orthorhombic Ag2SO4 [Fddd] by HSE06+D3 => average volume per atom 13.5 Å3/atom [experimental value: volume 13.40 Å³/atom (diffraction)]
EuCdGeSe4 [Ama2] by DFT (PBE) => calculated direct band gap 0.14 eV [experimental value: band gap 2.25 eV (orthorhombic)]
SmCrO3 [No. 62] by HSEsol => formation energy -3.15 eV/atom
GdFeO3 [No. 62] by PBE0 (remark: the highest polar mode's) => ωTO(Γ) 544 cm-1
CoTa2O6 [P42/mnm] by B3LYP => formation energy -2.81 eV/atom
marcasite RuP2 by vdW-DF2 => average volume per atom 16.1 Å3/atom [experimental value: volume 14.42 Å³/atom (diffraction)]
rock-salt BaSe [No. 225] by PBE+D3 => total (electronic + ionic) dielectric constant 13.3 [experimental value: static permittivity 10.7]
half-Heusler MnNiSb [F-43m] by DFT (r2SCAN) => average volume per atom 17.1 Å3/atom [experimental value: volume 17.29 Å³/atom (diffraction)]